C15 CaAl2 (Fd-3m) by PBEsol -> G_Hill 45.01 GPa, VRH Young's modulus 107.8 GPa, stiffness matrix element C11 118.0 GPa, stiffness matrix element C12 29.88 GPa, stiffness matrix element C44 45.64 GPa, Poisson's ratio νH in the Hill approximation 0.197 [expt.: Young's modulus = 85.5 GPa (nanoindentation), C11 = 97 GPa]